DFT results

LDA gives a sheet of W2S3Se (remark: doubtful) a hole mass (harmonic mean over directions) of 2.239 m_e. GGA-PBEsol gives LiPSe2 (Cm, #8) (remark: doubtful: the gap is so narrow that the bands may be inverted) a hole mass (harmonic mean over directions) of 0.044 m_e. r²SCAN predicts that Al3As2Ga3N4 (Amm2, #38) (at 20 GPa) has a density of states within about 0.4 eV of the Fermi level of 0.185 states/eV per atom. SevenNet-0 (machine-learned potential) predicts that AlN5Sc4 (Immm, #71) has a volume of 11 Å³ per atom. In experiments on AlN (F-43m), the highest zone-centre phonon is 646 cm⁻¹ (film, infrared spectroscopic ellipsometry). r²SCAN predicts that zinc-blende AlN (-0.8% biaxial strain parallel to (001)) (remark: without LO-TO splitting) has a top optical phonon of 676 cm⁻¹. PBE+D3(BJ) predicts that WVS4 (P-6m2) (-1.5% biaxial strain in the (10-10) plane) has a lattice constant c of 11.68 Å, a density of 6.087 g/cm³, a mean distance to the nearest neighbour of 2.363 Å, a shortest distance from V to its first shell of neighbours of 2.331 Å, a longest distance from V to its first shell of neighbours of 2.343 Å and a strain normal to the (10-10) plane of 0.399 %. PET-OMAD-S (machine-learned potential) gives Li3AsO4 (Pmn21) (+1.5% biaxial strain in the (001) plane, other dimensions held) an energy relative to the unstrained cell of 2.332 meV/atom and a mean in-plane stress, positive in tension of 2.278 GPa. GGA-PBE gives AlCNbTi (P-3m1, #164) (-0.75% biaxial strain parallel to (0001)) a volume of 14 Å³ per atom. PBE+D3(BJ) predicts that 1T-NbSe2 (P-3m1) (remark: without LO-TO splitting) has a top optical phonon of 310 cm⁻¹. GGA-PBEsol predicts that O4SiTi (Cmmm, #65) has a mean electron mass of 0.82 electron masses. LDA gives L12 PtNi3 (Pm-3m) a density of states within about 0.2 eV of the Fermi level of 1.644 states/eV per atom, a spin polarisation near the Fermi level of -58.77 % and a largest spin moment on one atom of 0.629 μB. Experimentally, unstrained InGaZnO4 (R-3m) has an electron mass of 0.2 m_e (Seebeck coefficient against carrier density). GGA-PBE predicts that InGaZnO4 (R3m) (+1.5% biaxial strain in the (0001) plane, other dimensions held) has a mean electron mass of 0.17 electron masses. LDA predicts that BaCaF2Cl2 (P4mm) (+0.8% uniaxial strain along [001]) has a volume of 19 Å³ per atom. revPBE predicts that an isolated sheet of ClCrO (ε_biax = +0.8% in plane) has an ionization potential of 5.7 eV. LDA predicts that a sheet of CrCl3 (on the lattice of CrBr3) has an electron affinity of 5.3 eV. r²SCAN gives RuSn2 (I4/mcm, #140) a density of states within about 0.2 eV of the Fermi level of 0.601 states/eV per atom.